* lead selenide (PbSe) in Pm-3m, #221, under 2 GPa: r2SCAN V/N 25.8 A^3/atom [experiment: PbSe (Fm-3m) at ambient pressure: volume 28.71 Å³/atom (diffraction)]
* NbMoRu2Co2 in Cm, -1% biaxial strain in the (001) plane: PBEsol V/N 13.0 A^3/atom